Crystal	Space group	System	Theory	Remark	Result	measured
InGa3P2As2	P3m1	-	HSE06	without LO-TO splitting	maximum zone-center phonon frequency (no LO-TO splitting) 372 cm^-1	-
Al4NbZr	#191	-	PBEsol	doubtful: the cell and its end members may not have kept one structure	E_mix (ref. NbAl2 and ZrAl2, both P6/mmm) 37.93 meV per atom	-
BeZn2STe2	P63mc	-3% biaxial strain in the (11-20) plane	HSE06	-	calculated smallest valence-to-conduction band gap at the same k-point 1.392 eV; strain energy 16.26 meV per atom; mean in-plane stress σ∥ (positive = tensile) -3.663 GPa	-
In2LuRbI6	#146	-	MACE-MPA-0 (machine-learned potential)	-	B0 8 GPa	-
MgRuTe	F-43m	-	PBEsol	-	formation energy -0.07 eV per atom	-
Rb2TlInO4	P2/m	-	PBEsol	without LO-TO splitting	maximum zone-center phonon frequency (no LO-TO splitting) 448 cm^-1	-
NiRh3Ca2	#166	uniaxial strain ε = +1% along [1-100]	r2SCAN	-	cell parameter a 5.343 Å; unit-cell edge length c 12.44 Å; mass density 7.302 g/cc; mean nearest-neighbour (NN) spacing 2.721 Å; shortest Rh–neighbor distance in the first coordination shell 2.579 Å; longest Rh–X distance (X = first-shell neighbor) 2.671 Å	-
Ti4Pt4Pb3Si	Pmm2	-	rev-vdW-DF2	doubtful: it includes the strain energy of another functional's geometry	formation energy -0.58 eV per atom	-
Nb2SrPb3O9	#164	-	PBEsol	-	conduction-band effective mass 0.50 mₑ	-
beta-MoZnO4	-	under biaxial strain of -4.5% in the (100) plane	HSE06	-	cell parameter a 4.893 Å; lattice parameter b 5.526 Å; unit-cell edge length c 4.634 Å; mass density 5.972 g/cc; mean nearest-neighbour (NN) spacing 1.828 Å; shortest Mo–neighbor distance in the first coordination shell 1.755 Å	MoZnO4 (P2/c): a = 4.699, b = 5.749, c = 4.904 Å (powder X-ray diffraction, on the paper's own axes); unstrained MoZnO4 (P-1): density 4.34 g/cm³
Cu3AsSe4	#121	applied [110]–[001] shear of +1.5%	r2SCAN+D4	-	calculated VBM–CBM gap 0.00 eV	unstrained Cu3AsSe4 (I-42m): band gap 0.88 eV (298 K)
Co2GaGe	Fm-3m	+4.5% biaxial strain in the (001) plane	MACE-MPA-0 (machine-learned potential)	-	mean atomic volume 12.4 Å³ per atom	-
LaPt2In2B	P4/mmm	-	HSE06	-	D(E) averaged from about 0.2 eV below to about 0.2 eV above EF 0.469 states/eV per atom	-
Li2O	#136	(001) biaxial strain, ε∥ = +3%, ε⊥ = 0	LDA	-	strain energy 7.564 meV per atom; mean in-plane stress σ∥ (positive = tensile) 4.205 GPa	-
B19 PtTi	#51	uniaxial strain ε = +3% along [001]	MEAM (force field)	-	mean atomic volume 15.9 Å³ per atom	unstrained PtTi (Pm-3m): volume 16.26 Å³/atom (diffraction)
InAl2MgSr2	#8	-	PBEsol	-	calculated VBM–CBM gap 0.00 eV	-